MgCdZn₂Te₄ (P3m1)
functional: PET-OMat-S+D3(BJ) (machine-learned potential)
lowest q = 0 optical phonon frequency ν_opt (minus sign if imaginary): 25.37 cm^-1
Tr(κ_L)/3 at 300 K: 4.259 W m-1 K-1
κ_L perpendicular to c at 300 K: 4.734 W m-1 K-1
c-axis lattice thermal conductivity at 300 K: 3.309 W m-1 K-1
isotopically pure lattice thermal conductivity κ_pure at 300 K, averaged over x, y and z: 4.361 W m-1 K-1

Rb2NaKH4 (Cmmm)
functional: PET-OMAD-S (machine-learned potential)
lowest q = 0 optical phonon frequency ν_opt (minus sign if imaginary): -72.17 cm^-1

AlNbO4 (Pnc2), +0.8% uniaxial strain along [100]
functional: SevenNet-0 (machine-learned potential)
lowest q = 0 optical phonon frequency ν_opt (minus sign if imaginary): 119.2 cm^-1

Cd₂Zn₃O₅ (R3m)
functional: DFT (PBEsol)
lowest q = 0 optical phonon frequency ν_opt (minus sign if imaginary): 27.67 cm^-1
Tr(κ_L)/3 at 300 K: 6.506 W m-1 K-1
κ_L perpendicular to c at 300 K: 8.364 W m-1 K-1
isotopically pure lattice thermal conductivity κ_pure at 300 K, averaged over x, y and z: 6.742 W m-1 K-1

Gd₂Si₂O₇ (C2/m)
functional: DFT (PBEsol)
lowest q = 0 optical phonon frequency ν_opt (minus sign if imaginary): 75.62 cm^-1

Ta₂AlC MAX phase, ε_biax = -2% in the (11-20) plane
functional: DFT (PBEsol)
lowest q = 0 optical phonon frequency ν_opt (minus sign if imaginary): 68.39 cm^-1

GeTe (R-3m)
functional: rVV10
lowest q = 0 optical phonon frequency ν_opt (minus sign if imaginary): 41.10 cm^-1

InGa₂Al₂As₅ (I-4m2), ε_[110] = +3%, uniaxial
functional: GFN1-xTB (tight binding)
lowest q = 0 optical phonon frequency ν_opt (minus sign if imaginary): 30.00 cm^-1

Zn₄Te₃Se (Amm2)
functional: DFT (PBEsol)
lowest q = 0 optical phonon frequency ν_opt (minus sign if imaginary): 12.37 cm^-1

SrZrAs2O8 (C2/m), at 4 GPa
functional: DFT (r2SCAN)
lowest q = 0 optical phonon frequency ν_opt (minus sign if imaginary): -60.37 cm^-1
relative permittivity ε_r (electronic contribution, averaged over directions): 3.242
directionally averaged long-wavelength refractive index: 1.801

TaNi2Al (Fm-3m), +1% biaxial strain in the (001) plane
functional: DFT (PBEsol)
lowest q = 0 optical phonon frequency ν_opt (minus sign if imaginary): 123.3 cm^-1

Sc₂ZrIn (P4/mmm), ε_biax = -1% in the (001) plane
functional: DFT (PBEsol)
lowest q = 0 optical phonon frequency ν_opt (minus sign if imaginary): 104.8 cm^-1

AgAlSnS₄ (I-4), ε_biax = -0.8% in the (001) plane
functional: DFT (r2SCAN)
lowest q = 0 optical phonon frequency ν_opt (minus sign if imaginary): 57.85 cm^-1
relative permittivity ε_r (electronic contribution, averaged over directions): 5.643
directionally averaged long-wavelength refractive index: 2.376
birefringence (n_e − n_o): -0.025

Mg6NiPtPd4 (I4/mmm), +0.8% uniaxial strain along [001]
functional: MACE-MPA-0 (machine-learned potential)
remark: doubtful: it relaxed to a cell whose proportions differ from the given one's by over 8%
lowest q = 0 optical phonon frequency ν_opt (minus sign if imaginary): 73.54 cm^-1

V3Mn2Fe (P4/mmm)
functional: DFT (r2SCAN)
remark: doubtful
lowest q = 0 optical phonon frequency ν_opt (minus sign if imaginary): 132.4 cm^-1

ZrPt₂Ni (P4/mmm)
functional: DFT (PBEsol)
lowest q = 0 optical phonon frequency ν_opt (minus sign if imaginary): 104.3 cm^-1

tetragonal perovskite PbTiO₃, ε_biax = +3% in the (100) plane
functional: DFT (r2SCAN)
lowest q = 0 optical phonon frequency ν_opt (minus sign if imaginary): 95.84 cm^-1
Tr(κ_L)/3 at 300 K: 4.636 W m-1 K-1
κ_L perpendicular to c at 300 K: 5.428 W m-1 K-1
c-axis lattice thermal conductivity at 300 K: 3.053 W m-1 K-1
isotopically pure lattice thermal conductivity κ_pure at 300 K, averaged over x, y and z: 4.649 W m-1 K-1
experiment: unstrained PbTiO3 (P4mm): thermal conductivity = 2 W/(m K) (single crystal), thermal conductivity = 5.03 W/(m K) (300 K)

Hf₂NbC₃ (P-3m1), ε_[0001] = +0.8%, uniaxial
functional: DFT (r2SCAN)
lowest q = 0 optical phonon frequency ν_opt (minus sign if imaginary): 114.5 cm^-1

LaPdIn3 (I4mm)
functional: MACE-MPA-0 (machine-learned potential)
lowest q = 0 optical phonon frequency ν_opt (minus sign if imaginary): 45.91 cm^-1

MgPbCdZnTe₄ (P2/m)
functional: DFT (PBEsol)
lowest q = 0 optical phonon frequency ν_opt (minus sign if imaginary): -30.14 cm^-1

Ti₂Si₃C₅ (Imm2)
functional: DFT (r2SCAN)
lowest q = 0 optical phonon frequency ν_opt (minus sign if imaginary): 169.6 cm^-1

SiO₂ (C2), ε_biax = -0.8% in the (010) plane
functional: DFT (PBEsol)
lowest q = 0 optical phonon frequency ν_opt (minus sign if imaginary): 36.36 cm^-1

Cs₂Cd₂F₄BrCl (I4mm), in the Rb₂Cd₂F₄BrCl lattice
functional: DFT (PBEsol)
lowest q = 0 optical phonon frequency ν_opt (minus sign if imaginary): 42.93 cm^-1
relative permittivity ε_r (electronic contribution, averaged over directions): 2.830
directionally averaged long-wavelength refractive index: 1.682
birefringence (n_e − n_o): 0.034

MgIn2Se4 (I-42m)
functional: DFT (PBEsol)
lowest q = 0 optical phonon frequency ν_opt (minus sign if imaginary): 62.76 cm^-1